| Crystal | Space group | Case | Theory | Remark | Result | lab value |
|---|---|---|---|---|---|---|
| ordered Ga1.5Al0.5O3 | R-3 | carriers: electrons | HSE | - | smallest vertical energy difference, up to 5 eV, between the electron band and the next band near the conduction band edge in HSE06 2.55 eV | - |
| CsCuGeSe3 | P4212 | - | HSE | - | volume per atom 34 Å³/atom | - |
| Li2CeP2 | P-3m1 | - | r²SCAN+rVV10 | - | volume per atom 20 Å³/atom | - |
| Pd6ThO8 | Fm-3m | - | SCAN | - | volume per atom 15 Å³/atom | - |
| Ta2CuC(0001) surface | R-3m | - | r²SCAN | - | surface energy σ 2.0 J m⁻² | - |
| Sr2MgSbO6 | Fm-3m | - | r²SCAN | the magnetic order is undecided | net magnetic moment μ 0.1 μB/atom | - |
| Sc4AsSe3(10-10) surface | P63/mmc | - | r²SCAN | - | work function 3.6 eV | - |
| CdRh2Se4 | Fd-3m | temperature: 300, grain: 50 | HSE | - | HSE06 lattice thermal conductivity κ_lat in the c direction at 300 K from the phonon Boltzmann equation 12.50 W m⁻¹ K⁻¹; ratio of polycrystalline to single-crystal lattice thermal conductivity for 50 nm grains at 300 K in HSE06 31 % | - |
| Cu4GeO4 | I-4m2 | temperature: 300, bands: hse06, carriers: holes, doping: 19 | AMSET without the carriers' screening of phonons (r²SCAN's bands fitted to HSE06's, with spin-orbit coupling) | - | AMSET thermopower at 300 K for 10¹⁹ cm⁻³ hole doping 351 uV/K; maximum p-type power factor at 300 K from AMSET 2.6 μW/(cm K²); doping-optimised p-type AMSET power factor along the most favourable axis at 300 K 3.2 μW/(cm K²); AMSET p-type PF_best/PF_worst at 300 K and the optimal doping for the best axis 2.2; p-type zT_max at 300 K for an assumed κ_lat 0.07 | - |
| α-ZnP2O6 | C2/c | - | HSE | - | calculated E_g (direct) 7.07 eV; mass density 3.55 g/cm³; ΔE vs. competing phases 10 meV atom⁻¹ | ZnP2O6 (amorphous): density 2.88 g/cm³ (melt-quenched glass) |
| Ti4N5 | I4/m | - | r²SCAN | - | transparency bandwidth above the lowest plasmon energy 0.00 eV; hyperbolic bandwidth 0.00 eV; C* value in CIELAB colour space 6; CIELAB L* 69; a* value -2; b* 6 | - |
| Cs2CdGeTe4(111) surface | C2/c | - | r²SCAN+rVV10 | - | surface energy σ 0.2 J m⁻² | - |
| tristrontium tellurate | P21/c | - | r²SCANh | - | net magnetic moment μ 0.0 μB/atom | - |
| baddeleyite-type niobium(V) oxynitride | P21/c | start: r²SCAN | G0W0@r²SCAN | - | G0W0-corrected r2SCAN minimum direct band gap 2.64 eV; minimum direct gap minus fundamental gap from G0W0 on top of r2SCAN 0.17 eV | NbON (P21/c): band gap 2.1 eV (film) |
| Tl2ZrTa2WO11(10-1) surface | P-1 | - | r²SCAN | - | surface energy σ 0.8 J m⁻² | - |
| Cs4Rb2Ti2O7 | P21/c | - | r²SCAN | - | G-modulus 15 GPa; modulus of elasticity 39 GPa | - |